Task: estimate the LAK result for ordered Hf0.5Zr0.5SSe (space group Cm) (remark: doubtful: it includes the strain energy of another functional's geometry).
Answer: formation energy -1.63 eV atom⁻¹

In the lab, Fe0.5Ni0.5 (alloy, Fm-3m) shows an ordered moment of 2.54 μB (single crystal, for Fe, 300 K, disordered, neutron scattering).
Q: What does DFT (PBEsol) give for NiFe (space group R-3m)?
A: The N(E) within ~0.4 eV of EF is 1.088 states/eV per atom, the DOS spin polarization near EF is -38.00 % and the largest atomic spin magnetic moment is 2.413 μ_B.

Task: estimate the DFT (r2SCAN) result for a neutral Ca vacancy in CaC2 (space group I4/mmm) (48-atom cell, Ca-rich).
Answer: energy of formation 8.96 eV

Task: estimate the DFT (PBEsol) result for the (11-20) surface of Ga5P4As (space group R3m) (5.8 Å film).
Answer: electron affinity χ 5.04 eV

Task: estimate the PBE+D3 result for In2Al3As2P3 (space group Cm).
Answer: me* 0.34 m0

Task: estimate the DFT (PBEsol) result for ordered RuGe0.5Si0.5 (space group P2_1).
Answer: lowest optical phonon frequency at Γ (imaginary shown as negative) 135.9 1/cm

Task: estimate the DFT (PBE) result for the (111) surface of L12 Fe3Ga (space group Pm-3m) (6.3 Å film) (remark: doubtful).
Answer: DOS spin polarization near EF -63.86 %

Task: estimate the r2SCAN+rVV10 result for SnTiS4 (space group C2/m) (remark: doubtful: it includes the strain energy of another functional's geometry).
Answer: formation energy -1.00 eV atom⁻¹

Task: estimate the DFT (r2SCAN) result for a neutral As vacancy in zinc-blende InAs (space group F-43m) (32-atom cell) (remark: doubtful).
Answer: total magnetic moment per cell 0.333 μ_B and largest atomic spin magnetic moment 0.015 μ_B

Q: What does DFT (LDA) give for Hf9Si9C16P2 (space group Cm) (pair in the middle configuration) (remark: doubtful: it includes the strain energy of another functional's geometry)?
A: The pair interaction energy (negative = attractive) is 2.190 eV.

Q: What does DFT (PBE) give for the (110) surface of TiNbRu2 (space group P4/mmm) (8.6 Å film) (remark: doubtful)?
A: The N(E) within ~0.2 eV of EF is 0.763 states/eV per atom.

Task: estimate the DFT (LDA) result for the (110) surface plane of low-cristobalite gallium phosphate (4.8-Å-thick slab).
Answer: electron affinity χ 4.25 eV

As measured, HfTe2 (P-3m1) has a = 3.949, c = 6.651 Å (octahedral, metal-rich sample).
Task: estimate the PBE+D3(BJ) result for hafnium ditelluride (space group P-3m1).
Answer: lattice parameter a 3.883 Å and cell length c 6.562 Å

When Sr2ZnWO6 (P21/c) is measured, the volume is 12.52 Å³/atom (diffraction).
Task: estimate the vdW-DF-C09 result for strontium zinc tungstate (space group P2_1/c).
Answer: volume per atom 12.4 A^3/atom

Task: estimate the DFT (PBE) result for a neutral N vacancy (site 6 of 8) in GeSi2N4 (space group Pm) (28-atom simulation cell) (remark: doubtful).
Answer: total magnetic moment per cell 0.346 μ_B and largest atomic spin magnetic moment 0.102 μ_B

Q: What does DFT (r2SCAN) give for BiAl2Ga2As3 (space group Fmm2) (remark: doubtful: it includes the strain energy of another functional's geometry)?
A: The formation energy is -0.37 eV atom⁻¹.

Task: estimate the RPBE result for the (010) surface plane of W3Ge2Si4 (space group C2/m) (4.6-Å-thick slab) (remark: doubtful: it includes the strain energy of another functional's geometry).
Answer: surface energy γ 1.80 J/m²

Q: What does DFT (LDA) give for Sb replacing Zr in tetragonal zirconia (substitution level 1/8)?
A: The total magnetic moment per cell is 1 μ_B and the largest atomic spin magnetic moment is 0.228 μ_B.

Task: estimate the DFT (PBEsol) result for Sn replacing Si (site 4 of 4) in MoTi3Si4 (space group Pm) (doped with 25% tin).
Answer: lattice parameter a 5.041 Å, lattice parameter b 3.711 Å, cell length c 6.698 Å, average distance from the impurity site to the 9 nearest atoms 2.736 Å and per-atom volume change ΔV/V0 9.609 %

Task: estimate the DFT (PBE) result for the (100) surface plane of In4CuLi (space group I422) (6.7-Å-thick slab) (remark: doubtful).
Answer: N(E) within ~0.2 eV of EF 0.394 states/eV per atom

Q: What does vdW-DF-cx give for a sheet of ZrHf2S4Se2 (space group C2/m) (layer number N = 1)?
A: The hole eff. mass (directional harmonic avg.) is 0.217 m0.

Q: What does DFT (r2SCAN) give for Bi replacing Si (site 3 of 3) in TaSiC2 (space group P3m1) (substitution level 1/9)?
A: The N(E) within ~0.4 eV of EF is 0.278 states/eV per atom.

Q: What does DFT (PBE) give for the (11-20) surface plane of ordered CdS0.6Se0.4 (space group R-3m) (5.9-Å-thick slab)?
A: The calculated bandgap energy is 0.00 eV.

Q: What does PET-OMAD-S (machine-learned potential) give for NbTa2C3 (space group I4/mmm)?
A: The Voigt–Reuss–Hill shear modulus is 152.3 GPa, the aggregate Young's modulus Y (VRH) is 390.5 GPa, the elastic tensor component C11 is 488.1 GPa, the elastic tensor component C12 is 271.3 GPa, the elastic tensor component C13 is 139.7 GPa and the elastic tensor component C33 is 609.2 GPa.

Task: estimate the RPBE result for a neutral S-on-Se antisite defect in Li3PS2Se2 (space group Fmm2) (32-atom supercell, elemental reference states) (remark: doubtful: it includes the strain energy of another functional's geometry).
Answer: energy of formation -0.39 eV

Task: estimate the DFT (PBEsol) result for the (0001) surface plane of Mg3Ag (space group P6_3/mmc) (4.9-Å-thick slab).
Answer: surface energy γ 0.79 J/m²

Task: estimate the PBE+D3(BJ) result for As replacing Se (site 7 of 7) in ordered TiS0.25Se1.75 (space group Pm) (substitution level 1/28).
Answer: substitution energy E_sub 1.21 eV

Q: What does DFT (PBE) give for the (110) surface of beta-LiPb (space group Pm-3m) (7.4 Å film) (remark: doubtful: it includes the strain energy of another functional's geometry)?
A: The surface energy γ is 0.42 J/m².

Task: estimate the MACE-MPA-0 (machine-learned potential) result for AlIn2PAs2 (space group P3m1).
Answer: formation energy -0.30 eV atom⁻¹

Q: What does SevenNet-0 (machine-learned potential) give for Al2CuAg (space group P-6m2)?
A: The formation energy is -0.09 eV atom⁻¹.

Q: What does AM05 give for CrW2NbP2 (space group P4mm)?
A: The N(E) within ~0.4 eV of EF is 0.564 states/eV per atom.

Q: What does optB88-vdW give for a (110) film of NiBe (about 11 Å thick, with gallium in place of the outermost beryllium)?
A: The N(E) within ~0.2 eV of EF is 0.389 states/eV per atom.